(0 0 1)-oriented KZnAs surface (P4/nmm) by r2SCAN+rVV10 → surface energy 0.2 J/m2
AgAuCd2 (Fm-3m) by DFT (PBE) → volume 19 Å³/atom [observed: volume 18.35 Å³/atom (diffraction)]
Li₂Cr₂CO₂ (R3̄m) by r2SCAN meta-GGA → formation energy -1.4 eV/atom
system of composition GeH₂Cl₂ by Quantum ESPRESSO (B86bPBE-XDM) → lattice energy 55.6 kJ/mol, molar volume 56.9 cm³/mol
threefold-coordinated F in 4.6 nm HfO₂ on 1.6 nm SiO₂ with a +0.4 V dipole by DFT (PBEsol) → equivalent oxide thickness 2.64 nm
Ba₃Si₆O₁₂N₂ (P3̄) by r2SCAN with spin-orbit coupling, ΔSCF scaled to measurement → energy of Pb²⁺'s A band in absorption 4.30 eV
LiSrF3 (Pm-3m) by r2SCAN+rVV10 → volume 11 Å³/atom
ZrRh (Pm-3m), (110) surface by r2SCAN+rVV10 → surface energy 1.7 J/m2